formula  space group  case  method  remark  result  observed
SnTeS<sub>4</sub>  -  bismuth-on-tin substitution (Bi<sub>Sn</sub>) in a sheet, on 1 of 12 sublattice sites  DFT-PBEsol  -  largest spin moment on one atom 0.043 μB  -
Y-Pt-Sn compound YPtSn  P31m, No. 157  -  DFT-r2SCAN  -  density of states within about 0.4 eV of the Fermi level 0.326 states/eV per atom  -
MoIr3  P63/mmc  -  SOGGA  -  density of states within about 0.4 eV of the Fermi level 0.625 states/eV per atom  -
Pd-Au-In compound Pd<sub>6</sub>AuIn<sub>8</sub>  R-3, No. 148  (10-11)-oriented surface, film thickness 12.5 Å  DFT-PBEsol  -  surface energy 1.14 J/m²  -
cesium rhodium oxide (Cs<sub>4</sub>RhO<sub>4</sub>)  I4/m, No. 87  (100)-oriented surface, film thickness 4.3 Å  WC  not the ground state  electron affinity 0.67 eV  -
Ti<sub>3</sub>NbGe<sub>5</sub>Si<sub>3</sub>  P2, No. 3  neutral silicon vacancy defect (Vac<sub>Si</sub>) (next to 5 Ge, 1 Nb, 4 Si and 4 Ti), supercell size: 36 atoms  DFT-PBEsol  -  density of states within about 0.4 eV of the Fermi level 0.417 states/eV per atom  -
Sr-Ru-Cu-Zn compound Sr<sub>2</sub>RuCuZn<sub>6</sub>  C2/m, No. 12  -  DFT-r2SCAN  -  lattice constant a 11.12 Å; lattice constant b 6.443 Å; lattice constant c 6.817 Å; density 5.922 g/cm³; mean distance to the nearest neighbour 2.558 Å; β of the conventional cell 122.8 °  -
Co-Pd-Ni compound CoPdNi<sub>5</sub>  R3m, No. 160  (11-20)-oriented surface, film thickness 6.3 Å  vdW-DF-C09  -  magnetic moment 0.80 μB per atom  -
h-BN  P63/mmc  sheet, 3 layers  DFT-r2SCAN  -  calculated smallest direct gap 5.360 eV  BN (hexagonal (layered), P63/mmc): smallest direct gap = 6.42 eV (film, 300 K, photocurrent excitation spectroscopy)
Pt-Sn compound Pt<sub>5</sub>Sn  Cmmm, No. 65  neutral platinum vacancy defect (Vac<sub>Pt</sub>) (site 2 of 3), supercell size: 36 atoms  HSE03  -  density of states within about 0.4 eV of the Fermi level 0.607 states/eV per atom  -
calcium zinc phosphide (CaZn<sub>2</sub>P<sub>2</sub>)  P-3m1, No. 164  selenium-on-phosphorus substitution (Se<sub>P</sub>), on 1 of 12 sublattice sites  DFT-r2SCAN  -  substitution energy 0.26 eV  -
strontium scandium phosphide (SrScP)  P4/nmm, No. 129  (100)-oriented surface, film thickness 22.9 Å  HSE03  doubtful: it includes the strain energy of another functional's geometry  surface energy 0.78 J/m²  -
palladium arsenide (Pd<sub>3</sub>As<sub>2</sub>)  Ibam, No. 72  (010)-oriented surface, film thickness 15.4 Å  DFT-PBEsol  -  work function 4.64 eV  -
orthorhombic zinc silicon nitride  -  niobium-on-silicon substitution (Nb<sub>Si</sub>), on 1 of 8 sublattice sites  optB88-vdW  -  calculated widest gap near the Fermi level 3.017 eV; calculated gap between filled and empty levels 0.252 eV  -
ordered HgSe<sub>0.5</sub>Te<sub>0.5</sub>  P3m1, No. 156  bromine-on-tellurium substitution (Br<sub>Te</sub>) (site 1 of 3), on 1 of 9 sublattice sites  DFT-r2SCAN  -  substitution energy -0.32 eV  -
cobalt platinum nickel silicide (CoPt<sub>4</sub>Ni<sub>3</sub>Si<sub>4</sub>)  Pm, No. 6  neutral hydrogen at an interstitial site (H<sub>i</sub>), 24-atom host supercell, chemical potentials taken from the elemental phases  DFT-PBEsol  -  formation energy 0.82 eV  -
V-Pt-Au compound V<sub>2</sub>Pt<sub>9</sub>Au  P4/mmm, No. 123  cobalt-on-platinum substitution (Co<sub>Pt</sub>) (site 4 of 4), on 1 of 18 sublattice sites  PBEsol+DMFT  -  largest lasting moment of a d shell in the paramagnet 1.308 μB; largest instantaneous moment of a d shell 1.973 μB  -
Co-Ag-Cu compound Co<sub>2</sub>AgCu<sub>2</sub>  R3m, No. 160  -  DFT-r2SCAN  -  lattice constant a 2.589 Å; lattice constant c 32.64 Å  -
Sc-Hf-Ru-Co compound ScHfRuCo  F-43m, No. 216  -  DFT-r2SCAN  -  volume 15.9 Å³ per atom  -
ordered GaP<sub>0.5</sub>Sb<sub>0.5</sub> (110)  I-42d, No. 122  film thickness 8.2 Å  HISS  doubtful: it includes the strain energy of another functional's geometry  surface energy 0.73 J/m²  -
Rb<sub>2</sub>Cu<sub>2</sub>Mn<sub>2</sub>TeS<sub>3</sub>  C2, No. 5  -  DFT-PBEsol  not the ground state  largest spin moment on one atom 4.052 μB; energy of mixing from RbCuMnTe2 and RbCuMnS2 in the I-4m2 structure 18.35 meV/atom  -
Y<sub>4</sub>CNS<sub>2</sub>  P-3m1, No. 164  -  DFT-r2SCAN  -  density of states within about 0.4 eV of the Fermi level 0.249 states/eV per atom  -
Hf2Zr2C  C2/m  -  BEEF-vdW  -  density of states within about 0.4 eV of the Fermi level 0.806 states/eV per atom  -
TiClI2  Ama2  Hf substituting for Ti, 1 in 8  DFT-HSE06  doubtful: the cells may be in different spin or electronic states, so their differences needn't come from the stated change  net spin moment of the cell 2 μB; largest spin moment on one atom 1.113 μB  -
alpha-RhBi<sub>2</sub> (010)  -  film thickness 10.2 Å  HSEsol+SOC  doubtful: this k-mesh is coarse for a metal  work function 4.33 eV  -
ZnBr<sub>2</sub> (zinc bromide)  I-42d, No. 122  gallium-on-zinc substitution (Ga<sub>Zn</sub>), on 1 of 10 sublattice sites  PBEsol+D3(BJ)  -  net spin moment of the cell 1 μB; largest spin moment on one atom 0.321 μB  -
TaNi4Cu  F-43m  -  r2SCAN+rVV10  -  density of states within about 0.4 eV of the Fermi level 0.680 states/eV per atom  -
ordered In<sub>0.5</sub>Al<sub>0.5</sub>N  P3m1, No. 156  neutral aluminum on the indium site (Al<sub>In</sub>), 36-atom host supercell, chemical potentials taken from the elemental phases  DFT-PBEsol  -  formation energy -3.24 eV  -
Ti-Pt-Ga compound TiPt<sub>6</sub>Ga  P4/mmm, No. 123  -  DFT-PBEsol  -  density of states within about 0.4 eV of the Fermi level 0.476 states/eV per atom  -
Zr<sub>4</sub>SnSe<sub>5</sub>Te<sub>5</sub>  P3m1, No. 156  arsenic-on-tellurium substitution (As<sub>Te</sub>) (site 5 of 5), on 1 of 15 sublattice sites  r2SCAN+D3(BJ)  -  density of states within about 0.4 eV of the Fermi level 0.226 states/eV per atom  -
thallium chromium sulfide (TlCr<sub>5</sub>S<sub>8</sub>)  C2/m, No. 12  -  DFT-r2SCAN  not the ground state  calculated widest gap near the Fermi level 0.807 eV; calculated gap between filled and empty levels 0.807 eV  -
HfZrB4  P6/mmm  (11-20) surface, 7.9 Å film  DFT-PBEsol  -  work function 4.19 eV  -